Simulation summary

formula	space group	case	theory	remark	result	measured
Cu₂RuTi₃	No. 123	neutral V_Ru center, 24-atom supercell	HSE12	-	near-Fermi-level density of states (DOS, window half-width ≈ 0.4 eV) 0.475 states/eV per atom; degree of spin polarisation around EF -6.38 %; largest local magnetic moment (spin contribution) 1.105 μ_B	-
CInZr₆	No. 148	-	r2SCAN+SOC	-	near-Fermi-level density of states (DOS, window half-width ≈ 0.4 eV) 0.881 states/eV per atom	-
Ca₂Ge₂Mn	No. 12	neutral Hᵢ center, 30-atom supercell	DFT (PBEsol)	-	near-Fermi-level density of states (DOS, window half-width ≈ 0.4 eV) 0.540 states/eV per atom; degree of spin polarisation around EF -3.39 %; cell spin magnetic moment 0.511 μ_B; largest local magnetic moment (spin contribution) 3.168 μ_B	-
Ta7NbC8	R-3m	-	r2SCAN+SOC	-	near-Fermi-level density of states (DOS, window half-width ≈ 0.4 eV) 0.305 states/eV per atom	-
PdV₇	No. 229	-	r2SCAN meta-GGA	doubtful: the average over energy may be far from the value at the Fermi level itself, and can even change the other way	near-Fermi-level density of states (DOS, window half-width ≈ 0.4 eV) 1.239 states/eV per atom	-
As₂HfSb₂Zr₃	No. 156	neutral Hf_Sb center (next to 3 Hf and 3 Zr), 32-atom supercell	r2SCAN meta-GGA	-	near-Fermi-level density of states (DOS, window half-width ≈ 0.4 eV) 0.495 states/eV per atom	-
Al₂CuIr₂NiZr₂	No. 115	-	N12	-	near-Fermi-level density of states (DOS, window half-width ≈ 0.4 eV) 0.644 states/eV per atom	-
NaCl-type InTe	-	-	r2SCAN meta-GGA	-	near-Fermi-level density of states (DOS, window half-width ≈ 0.4 eV) 0.432 states/eV per atom	-
HfTiTe4	Imma	-	HSE06 hybrid DFT	-	near-Fermi-level density of states (DOS, window half-width ≈ 0.4 eV) 0.185 states/eV per atom	-
CoEuGe₃	No. 107	-	DFT (PBEsol)	-	near-Fermi-level density of states (DOS, window half-width ≈ 0.4 eV) 1.409 states/eV per atom; degree of spin polarisation around EF 73.51 %; largest local magnetic moment (spin contribution) 6.655 μ_B	-
Se₅TaTe₃W₃	No. 6	neutral V_Te center (next to 3 W), 24-atom supercell	r2SCAN+rVV10	-	near-Fermi-level density of states (DOS, window half-width ≈ 0.4 eV) 0.321 states/eV per atom	-
In₆La₅Sr	No. 71	neutral Sr_La center (site 2 of 3), 24-atom supercell	HSEsol	-	near-Fermi-level density of states (DOS, window half-width ≈ 0.4 eV) 0.529 states/eV per atom	-
6R-Se₂Ta	No. 160	Rh_Ta center (site 1 of 2), 1-in-8 replacement	DFT-LDA	doubtful: the cells may differ in a second way, such as a distortion that only some of them made, so their differences needn't come from the stated change	near-Fermi-level density of states (DOS, window half-width ≈ 0.4 eV) 0.477 states/eV per atom	-
Ba₂Cu₆P₃	No. 189	-	DFT (PBEsol)	-	near-Fermi-level density of states (DOS, window half-width ≈ 0.4 eV) 0.267 states/eV per atom	-
Mo2Ga2C	P63/mmc	Ti substituting for Mo, 1 in 16	r2SCAN meta-GGA	-	near-Fermi-level density of states (DOS, window half-width ≈ 0.4 eV) 0.422 states/eV per atom	-
Te₂Ti	No. 186	neutral Hᵢ center, 24-atom supercell	revTPSS	-	near-Fermi-level density of states (DOS, window half-width ≈ 0.4 eV) 0.507 states/eV per atom	-
CaCu₂MgP₂	No. 164	neutral Caᵢ center, 24-atom supercell	r2SCAN+rVV10	-	near-Fermi-level density of states (DOS, window half-width ≈ 0.4 eV) 0.236 states/eV per atom	-
B19 AuTi	No. 51	-	DFT-LDA	-	near-Fermi-level density of states (DOS, window half-width ≈ 0.4 eV) 1.263 states/eV per atom; degree of spin polarisation around EF 2.96 %; largest local magnetic moment (spin contribution) 0.385 μ_B	ordered moment = 0.15 μB (orthorhombic Pmma, for Ti, neutron diffraction)
LaCo3CuC	P6/mmm	P substituting for C, 1 in 6	r2SCAN meta-GGA	-	near-Fermi-level density of states (DOS, window half-width ≈ 0.4 eV) 0.695 states/eV per atom	-
AgBaZn₂	No. 166	neutral Nᵢ center, 32-atom supercell	r2SCAN+SOC	-	near-Fermi-level density of states (DOS, window half-width ≈ 0.4 eV) 0.524 states/eV per atom	-
BCo₂	No. 140	Ti_Co center, 1-in-16 replacement	r2SCAN meta-GGA	-	near-Fermi-level density of states (DOS, window half-width ≈ 0.4 eV) 0.673 states/eV per atom; degree of spin polarisation around EF -50.97 %; cell spin magnetic moment 16.55 μ_B; largest local magnetic moment (spin contribution) 1.549 μ_B	-
In₃Pd₁₂Sn	No. 123	-	r2SCAN+SOC	-	near-Fermi-level density of states (DOS, window half-width ≈ 0.4 eV) 0.667 states/eV per atom	-
Ag₃Pt₅	No. 65	neutral V_Ag center (next to 4 Ag and 8 Pt), 32-atom supercell	BEEF-vdW	-	near-Fermi-level density of states (DOS, window half-width ≈ 0.4 eV) 0.857 states/eV per atom	-
Pt₉Ti₂Zr	No. 164	-	TPSS	-	near-Fermi-level density of states (DOS, window half-width ≈ 0.4 eV) 0.614 states/eV per atom	-
Ag₃Pt	No. 221	Cu_Ag center, 1-in-24 replacement	HSE06 hybrid DFT	-	near-Fermi-level density of states (DOS, window half-width ≈ 0.4 eV) 0.232 states/eV per atom	-
AlPt₃	No. 140	-	TM	-	near-Fermi-level density of states (DOS, window half-width ≈ 0.4 eV) 0.506 states/eV per atom	-
CrHf₂Rh	No. 123	neutral V_Hf center, 32-atom supercell	r2SCAN+rVV10	-	near-Fermi-level density of states (DOS, window half-width ≈ 0.4 eV) 0.582 states/eV per atom; degree of spin polarisation around EF -52.56 %; cell spin magnetic moment 11.83 μ_B; largest local magnetic moment (spin contribution) 2.381 μ_B	-
BaO₈P₂Y	No. 164	S_P center, 1-in-6 replacement	DFT (PBEsol)	-	near-Fermi-level density of states (DOS, window half-width ≈ 0.4 eV) 0.650 states/eV per atom	-
CoGeTi₂	No. 26	-	DFT (PBEsol)	-	near-Fermi-level density of states (DOS, window half-width ≈ 0.4 eV) 0.898 states/eV per atom	-
AlGa₂	No. 123	neutral Ga_Al center, 54-atom supercell	r2SCAN+SOC	-	near-Fermi-level density of states (DOS, window half-width ≈ 0.4 eV) 0.363 states/eV per atom	-
B₆CaW₂	No. 71	neutral V_B center (3-fold site), 27-atom supercell	rMS-RPBEl	-	near-Fermi-level density of states (DOS, window half-width ≈ 0.4 eV) 0.305 states/eV per atom	-
GeMn₂Pt	No. 123	-	r2SCAN+rVV10	-	near-Fermi-level density of states (DOS, window half-width ≈ 0.4 eV) 0.527 states/eV per atom; degree of spin polarisation around EF 0.28 %; largest local magnetic moment (spin contribution) 3.999 μ_B	-